Simulation summary

Ba2ZnAs2 [Ibam]
functional: DFT (r2SCAN)
theoretical E<sub>g</sub>: 1.0 eV

BiAu<sub>3</sub>S<sub>3</sub> [P6<sub>3</sub>]
functional: hybrid DFT (HSE06)
theoretical E<sub>g</sub>: 1.5 eV

Ga<sub>4</sub>SeS<sub>3</sub> [P3m1]
functional: hybrid DFT (HSE06)
theoretical E<sub>g</sub>: 2.2 eV

Ni(NH<sub>3</sub>)<sub>2</sub>Cl<sub>2</sub> [Cm]
functional: HSE06+D3
theoretical E<sub>g</sub>: 4.3 eV

NaBaTa<sub>2</sub>O<sub>6</sub> [Fm-3m]
functional: DFT (r2SCAN)
theoretical E<sub>g</sub>: 0.0 eV

Ba<sub>4</sub>OI<sub>6</sub> [P6<sub>3</sub>mc]
functional: r2SCAN+rVV10
theoretical E<sub>g</sub>: 4.4 eV

SnVF<sub>8</sub> [C2/m]
functional: hybrid DFT (HSE06)
theoretical E<sub>g</sub>: 4.1 eV

Rb<sub>3</sub>LuBr<sub>6</sub> [P2<sub>1</sub>/c]
functional: DFT (PBE)
theoretical E<sub>g</sub>: 4.3 eV

MgNiO3 [R-3], no spin
functional: DFT (r2SCAN)
theoretical E<sub>g</sub>: 1.6 eV

Hg3AsS4Cl [P63mc]
functional: hybrid DFT (HSE06)
theoretical E<sub>g</sub>: 2.3 eV
measured: band gap = 2.41 eV (optical absorption)

LiBaInSb2 [I-4m2]
functional: DFT (r2SCAN)
theoretical E<sub>g</sub>: 0.4 eV

Na<sub>2</sub>ZnCl<sub>4</sub> [I-42m]
functional: hybrid DFT (HSE06)
theoretical E<sub>g</sub>: 6.0 eV

La2Ni3Cu14 [R-3m]
functional: DFT (r2SCAN)
theoretical E<sub>g</sub>: 0.0 eV

3R-ZrCl<sub>2</sub> [R3m], start: r²SCAN
functional: GW (G0W0 from r2SCAN)
theoretical E<sub>g</sub>: 1.4 eV

LiZnPS<sub>4</sub> [I-4]
functional: evGW0
theoretical E<sub>g</sub>: 4.6 eV
measured: optical gap = 3.38 eV (at an unstated temperature)

YAg<sub>2</sub>BiSe<sub>4</sub> [Cmm2]
functional: hybrid DFT (HSE06)
theoretical E<sub>g</sub>: 1.5 eV

TaSiI<sub>4</sub>Cl<sub>4</sub> [Pm]
functional: hybrid DFT (HSE06)
theoretical E<sub>g</sub>: 2.3 eV

CdCl2-type NiCl<sub>2</sub> [R-3m]
functional: hybrid DFT (HSE06)
theoretical E<sub>g</sub>: 4.2 eV
measured: band gap = 4.7 eV (single crystal, 100 K, photoconductivity)

GaAsO<sub>4</sub> [I4<sub>1</sub>md]
functional: DFT (r2SCAN)
theoretical E<sub>g</sub>: 1.2 eV

stannite Cu2HgSiTe4 [I-42m]
functional: hybrid DFT (HSE06)
theoretical E<sub>g</sub>: 0.8 eV

GaSe [P6<sub>3</sub>mc]
functional: DFT (PBE)
theoretical E<sub>g</sub>: 1.3 eV
measured: GaSe (P63mc): band gap = 3.5 eV (film, 1 layer, 77 K, scanning tunnelling spectroscopy)

Ra<sub>2</sub>SbI [R-3m]
functional: r2SCAN+rVV10
theoretical E<sub>g</sub>: 1.3 eV

KPdS<sub>2</sub> [C2/m]
functional: hybrid DFT (HSE06)
theoretical E<sub>g</sub>: 2.0 eV

BiAuSCl<sub>2</sub> [Cmcm]
functional: r2SCAN+D3
theoretical E<sub>g</sub>: 1.6 eV

AgNbO<sub>3</sub> [Pm-3m]
functional: r2SCANh
theoretical E<sub>g</sub>: 2.6 eV
measured: AgNbO3 (phase not stated): band gap = 2.86 eV

Mn<sub>5</sub>Rh<sub>7</sub>Te<sub>2</sub> [R-3m]
functional: DFT (r2SCAN)
theoretical E<sub>g</sub>: 0.0 eV

hexagonal Tl2ThF6 [P-62m]
functional: hybrid DFT (HSE06)
theoretical E<sub>g</sub>: 4.8 eV

Ba<sub>2</sub>B<sub>5</sub>O<sub>9</sub>Cl [Cc]
functional: G0W0 with spin-orbit coupling
theoretical E<sub>g</sub>: 7.8 eV
measured: Ba2B5O9Cl (Pnn2): optical gap = 6.56 eV (powder, 300 K, UV-vis-NIR diffuse reflectance)

Sm<sub>2</sub>O(O<sub>2</sub>)<sub>2</sub> [P4/mbm]
functional: hybrid DFT (HSE06)
remark: 4f levels left out
theoretical E<sub>g</sub>: 1.8 eV

LuOCl [P4/nmm]
functional: hybrid DFT (HSE06)
theoretical E<sub>g</sub>: 6.5 eV

Li<sub>2</sub>ZnGeSe<sub>4</sub> [Pc]
functional: an optimally tuned hybrid with spin-orbit coupling
theoretical E<sub>g</sub>: 3.4 eV
measured: band gap = 1.86 eV (monoclinic)

FePtGe [F-43m]
functional: DFT (r2SCAN)
theoretical E<sub>g</sub>: 0.0 eV